First-principles data

gallium nitride, +1.6% biaxial strain in the (10-10) plane / GGA-PBE / lattice constant c: 5.328 Å / density: 5.776 g/cm³ / mean distance to the nearest neighbour: 1.973 Å / shortest distance from Ga to its first shell of neighbours: 1.973 Å / longest distance from Ga to its first shell of neighbours: 1.999 Å / strain normal to the (10-10) plane: -0.902 %; vs experimental value: unstrained GaN (P63mc): a = 3.18, c = 5.17 Å; unstrained GaN (wurtzite, P63mc): density 6.1 g/cm³ (300 K)
Cu3Ni [I4/mmm] / WC / density of states within about 0.2 eV of the Fermi level: 0.470 states/eV per atom / mean Fermi velocity: 5.483 10⁵ m/s
aluminum nitride [P63/mmc], started as NiAs type / PBE+D3(BJ) (remark: doubtful: it includes the strain energy of another functional's geometry) / energy relative to the wurtzite structure: 271.8 meV/atom
Cu3Ni2 [C2/m], +0.75% biaxial strain in the (100) plane / PET-MAD-S 1.6 (machine-learned potential) / volume: 11 Å³/atom
PbBaPI [Pmm2], at 1.5 GPa / DFT-LDA / calculated band gap: 0.0 eV
ordered In0.5Ga0.25Al0.25N [P3m1], P3m1 order with 30% unlike pairs / PET-OMAD-S (machine-learned potential) / energy of formation: -0.4 eV/atom
Sn3Ag2Au [Fmm2] / GGA-PBE / energy of formation: 0.0 eV/atom
ZrSn2SiGe4 [Pm] / GGA-PBEsol / volume: 27 Å³/atom
A15-type V3Ge / MS2 / density of states within about 0.2 eV of the Fermi level: 1.444 states/eV per atom
2H-aluminum phosphide / r²SCAN+D3(BJ) / mean electron mass: 0.32 m_e
W3MoSe4Te4 [P3m1] / HSE / calculated smallest direct gap: 0.916 eV
GdRu2Ge2 [I4/mmm] / GGA-PBEsol (remark: doubtful) / net moment: 1.4 μB/atom; vs experimental value: saturation moment per atom 1.4 μB (in a saturating field, 2 K, vibrating-sample magnetometry)